Task: estimate the PBEsol result for Al2Cu3Ni3 (space group P-4m2, no. 115) (remark: without LO-TO splitting).
Answer: maximum zone-center phonon frequency (no LO-TO splitting) 330 cm-1

Task: estimate the MACE-MPA-0 (machine-learned potential) result for BiInO2 (space group P4mm, no. 99) (remark: without LO-TO splitting).
Answer: maximum zone-center phonon frequency (no LO-TO splitting) 374 cm-1

Task: estimate the GFN1-xTB (tight binding) result for Al4GaP5 (space group Imm2, no. 44) (remark: without LO-TO splitting).
Answer: maximum zone-center phonon frequency (no LO-TO splitting) 401 cm-1

Q: What does SevenNet-0+D3(BJ) (machine-learned potential) give for Cd2Mg2S7Zn3 (space group R3m, no. 160) (remark: without LO-TO splitting)?
A: The maximum zone-center phonon frequency (no LO-TO splitting) is 348 cm-1.

Q: What does r2SCAN give for AlN (space group F-43m) (remark: without LO-TO splitting)?
A: The maximum zone-center phonon frequency (no LO-TO splitting) is 663 cm-1.
When AlN (F-43m) is measured, the highest zone-centre phonon is 646 cm⁻¹ (film, infrared spectroscopic ellipsometry).

Task: estimate the r2SCAN result for CaF2 (space group Fm-3m, no. 225) (+0.75% uniaxial strain along [110]) (remark: without LO-TO splitting).
Answer: maximum zone-center phonon frequency (no LO-TO splitting) 328 cm-1
In experiments on unstrained CaF2 (fluorite, Fm-3m), the highest zone-centre phonon is 323 cm⁻¹ (single crystal, 300 K, Raman spectroscopy).

Task: estimate the PBE result for cubic Na2S (+1% biaxial strain in the (001) plane, other dimensions held) (remark: without LO-TO splitting).
Answer: maximum zone-center phonon frequency (no LO-TO splitting) 192 cm-1

Q: What does PBE+D3(BJ) give for CdCl2 (space group R-3m) (+3% shear strain between [0001] and [1-100]) (remark: without LO-TO splitting)?
A: The maximum zone-center phonon frequency (no LO-TO splitting) is 225 cm-1.

Task: estimate the revPBE result for Al2NP (space group R3m) (+1.5% biaxial strain in the (0001) plane, other dimensions held) (remark: without LO-TO splitting).
Answer: maximum zone-center phonon frequency (no LO-TO splitting) 614 cm-1

Task: estimate the PET-OMat-S (machine-learned potential) result for zinc-blende GaP (space group F-43m) (remark: without LO-TO splitting).
Answer: maximum zone-center phonon frequency (no LO-TO splitting) 345 cm-1
When GaP (F-43m) is measured, the highest zone-centre phonon is 364.2 cm⁻¹ (far-infrared ellipsometry).

Q: What does MACE-MPA-0 (machine-learned potential) give for GeMg2O6Ti (space group R3, no. 146) (remark: without LO-TO splitting)?
A: The maximum zone-center phonon frequency (no LO-TO splitting) is 684 cm-1.

Task: estimate the rVV10 result for OSn (space group Pmn2_1, no. 31) (-1.2% biaxial strain in the (010) plane) (remark: without LO-TO splitting).
Answer: maximum zone-center phonon frequency (no LO-TO splitting) 461 cm-1

Task: estimate the revPBE+D3 result for zinc blende GaN (space group F-43m, no. 216) (+1.6% uniaxial strain along [001]) (remark: without LO-TO splitting).
Answer: maximum zone-center phonon frequency (no LO-TO splitting) 576 cm-1
In the lab, unstrained GaN (F-43m) shows a highest zone-centre phonon of 552 cm⁻¹.

Q: What does r2SCAN give for HfO4Zr (space group Pc, no. 7) (remark: without LO-TO splitting)?
A: The maximum zone-center phonon frequency (no LO-TO splitting) is 759 cm-1.

Task: estimate the PET-MAD-S 1.6+D3(BJ) (machine-learned potential) result for S4SnTi (space group P-3m1, no. 164) (+0.8% biaxial strain in the (0001) plane) (remark: without LO-TO splitting).
Answer: maximum zone-center phonon frequency (no LO-TO splitting) 379 cm-1

Task: estimate the MACE-MPA-0+D3(BJ) (machine-learned potential) result for Cd3Se2Te (space group P3m1, no. 156) (remark: without LO-TO splitting).
Answer: maximum zone-center phonon frequency (no LO-TO splitting) 184 cm-1

Task: estimate the PBEsol result for RuAl2 (space group I4/mmm) (at 20 GPa) (remark: without LO-TO splitting).
Answer: maximum zone-center phonon frequency (no LO-TO splitting) 505 cm-1

Task: estimate the LAK result for a sheet of WSe2 (remark: without LO-TO splitting).
Answer: maximum zone-center phonon frequency (no LO-TO splitting) 306 cm-1

Task: estimate the PET-OMAD-S (machine-learned potential) result for GeSi3W2 (space group Cmmm, no. 65) (remark: without LO-TO splitting).
Answer: maximum zone-center phonon frequency (no LO-TO splitting) 406 cm-1

Q: What does PET-OMAD-S (machine-learned potential) give for NTi (-1% uniaxial strain along [110]) (remark: without LO-TO splitting)?
A: The maximum zone-center phonon frequency (no LO-TO splitting) is 542 cm-1.

Q: What does PET-OMat-S (machine-learned potential) give for GeO4Zr (space group Cmmm, no. 65) (remark: without LO-TO splitting)?
A: The maximum zone-center phonon frequency (no LO-TO splitting) is 753 cm-1.
Experimentally, GeO4Zr (I41/a) has a highest zone-centre phonon of 802 cm⁻¹ (powder, Raman spectroscopy).

Q: What does SevenNet-l3i5+D3(BJ) (machine-learned potential) give for Ga2Mg2O5 (space group P2_1/m, no. 11) (remark: without LO-TO splitting)?
A: The maximum zone-center phonon frequency (no LO-TO splitting) is 767 cm-1.

Task: estimate the LDA result for PbSnO2 (space group P4mm) (remark: without LO-TO splitting).
Answer: maximum zone-center phonon frequency (no LO-TO splitting) 455 cm-1

Task: estimate the SevenNet-0 (machine-learned potential) result for BiNaO8Ti4 (space group R3m, no. 160) (remark: without LO-TO splitting).
Answer: maximum zone-center phonon frequency (no LO-TO splitting) 521 cm-1